Simulation summary

DFT (r2SCAN) run on FeMg3O8Si2 (Pmc21, No. 26), ε_biax = +2% in the (001) plane, all other strains zero finished: average nearest-neighbor distance ⟨dNN⟩ = 1.768 angstrom, shortest center-to-vertex distance in the Mg coordination polyhedron = 2.061 angstrom, first-shell Mg bond distance (max.) = 2.249 angstrom
DFT (r2SCAN) run on AlGaO3 (R3c, No. 161), +0.5% equibiaxial strain in (0001) finished: hole eff. mass (directional harmonic avg.) = 1.561 m0
rev-vdW-DF2 run on Mo4SSeTe6 (Pm, No. 6) finished: computed bandgap = 0.6 eV
PET-MAD-S 1.6 (machine-learned potential) run on cubic Rb2Se, +2.4% equibiaxial strain in (110) finished: mean atomic volume = 44 Å³/atom; vs observed: unstrained Rb2Se (Fm-3m): volume 42.97 Å³/atom (diffraction)
DFT (PBEsol) run on α-quartz GeO2, ε_biax = +3% in the (0001) plane, all other strains zero finished: strain-induced change in total energy = 4.624 meV atom⁻¹, average in-plane stress (σxx + σyy)/2 (tensile > 0) = 2.109 GPa
HSE06@PBE run on Br12Cs4GeSn (R-3m, No. 166) finished: computed direct band gap = 2.024 eV
DFT (PBE) run on Mo2Cu (Fm-3m) finished: crystal density = 8.659 g/cm3, average nearest-neighbor distance ⟨dNN⟩ = 2.515 angstrom, a-axis lattice constant = 5.808 angstrom, mean distance between the copper site and the 8 closest atoms = 2.515 angstrom
rev-vdW-DF2 run on CdP2S6Sn (R-3, No. 148), R-3 ordered phase, 100% dissimilar pairs finished: energy per atom referenced to the R3 atomic arrangement = 1.388 meV atom⁻¹, hole eff. mass (directional harmonic avg.) = 1.097 m0
DFT (PBE) run on BaCs2S4Zr (P-3m1, No. 164), 0.5 GPa finished: DOS near EF (about ±0.2 eV) = 0.981 states/eV per atom
DFT (r2SCAN) run on Ge2NiPd (Pmn21, No. 31), -4.5% equibiaxial strain in (001) finished: first-shell Ni bond distance (max.) = 3.020 angstrom, strain along the (001) plane normal = 6.064 %
PBE+D3(BJ) run on BiCaFS2 (P4/nmm, No. 129) finished: mean atomic volume = 21 Å³/atom
AM05 run on BiSnSbS4, sheet (remark: doubtful) finished: conduction band minimum below the vacuum level = 5.1 eV